First-principles data

Task: estimate the DFT-PBE result for Ni<sub>2</sub>MnPt<sub>2</sub>CoFe<sub>2</sub> (C2/m).
Answer: volume 13 Å³/atom

Task: estimate the PET-MAD-S 1.6 (machine-learned potential) result for TaW (Cmmm).
Answer: volume 17 Å³/atom

Task: estimate the r2SCAN+rVV10 result for SnPbSSe (Cm).
Answer: volume 27 Å³/atom

Q: What does MACE-MPA-0 (machine-learned potential) give for Ga<sub>2</sub>NbScSb<sub>2</sub> (Pm)?
A: The volume is 20 Å³/atom.

Q: What does DFT-PBEsol give for KRbSn2O3 (R-3m)?
A: The volume is 22 Å³/atom.

Task: estimate the SevenNet-0 (machine-learned potential) result for NbY<sub>2</sub>LaO<sub>7</sub> (Cmcm).
Answer: volume 14 Å³/atom

Task: estimate the DFT-PBEsol result for InAlSc<sub>2</sub>O<sub>6</sub> (R3).
Answer: volume 11 Å³/atom

Task: estimate the DFT-PBE result for BiY<sub>4</sub>Sb<sub>3</sub> (Pm-3m).
Answer: volume 30 Å³/atom

Task: estimate the DFT (r2SCAN) result for Au<sub>4</sub>Ti (I4/m).
Answer: volume 17 Å³/atom

Task: estimate the DFT-PBE result for Al2PSb (C2).
Answer: volume 25 Å³/atom

Task: estimate the PET-OMat-S (machine-learned potential) result for CrTi<sub>2</sub>N<sub>3</sub> (Immm).
Answer: volume 9 Å³/atom

Task: estimate the MACE-MPA-0+D3(BJ) (machine-learned potential) result for NaLiCa2H2Si2O8 (P1).
Answer: volume 11 Å³/atom

When Fe (Fm-3m) is measured, the volume is 11.58 Å³/atom (diffraction).
Q: What does DFT-PBE give for Fe (elemental iron) (Fm-3m) (remark: doubtful)?
A: The volume is 10 Å³/atom.

Task: estimate the PET-OMAD-S (machine-learned potential) result for Pb<sub>3</sub>Ba (R-3m).
Answer: volume 33 Å³/atom

Q: What does MACE-MPA-0 (machine-learned potential) give for NbMnP<sub>2</sub> (P-3m1)?
A: The volume is 14 Å³/atom.

Q: What does MEAM (force field) give for Al<sub>4</sub>Mg (R-3m)?
A: The volume is 18 Å³/atom.

Task: estimate the DFT-PBEsol result for SnSi<sub>2</sub>Ge<sub>3</sub> (P3m1).
Answer: volume 24 Å³/atom

Q: What does DFT (LDA) give for VNbO4 (Pmn21)?
A: The volume is 10 Å³/atom.

Q: What does DFT-PBEsol give for GaTl<sub>2</sub>InSe<sub>4</sub> (P2/m)?
A: The volume is 25 Å³/atom.

Task: estimate the DFT-PBE result for NiPdGe<sub>2</sub> (Pmn2<sub>1</sub>).
Answer: volume 15 Å³/atom

Task: estimate the PET-OMAD-S (machine-learned potential) result for Na<sub>6</sub>AsPS<sub>4</sub>Se<sub>4</sub> (P1).
Answer: volume 23 Å³/atom

Task: estimate the DFT-PBEsol result for VWCN (R3m).
Answer: volume 10 Å³/atom

Task: estimate the DFT-PBEsol result for vacancy-ordered double perovskite rubidium hexabromostannate(IV) (Fm-3m).
Answer: volume 33 Å³/atom

Experimentally, LuTaO4 (P2/c) has a volume of 11.92 Å³/atom (diffraction).
Task: estimate the DFT-PBEsol result for M'-LuTaO4 (P2/c).
Answer: volume 12 Å³/atom